First-principles data

NiCo4Rh (space group Cm), biaxial ε∥ = +1%, (001) plane; PBE; volume: 11.7 Å³ per atom
3R-MoS2, biaxial ε∥ = +1.5%, (0001) plane; LDA; volume: 17.1 Å³ per atom [measured: unstrained MoS2 (R3m): volume = 17.73 Å³/atom (diffraction)]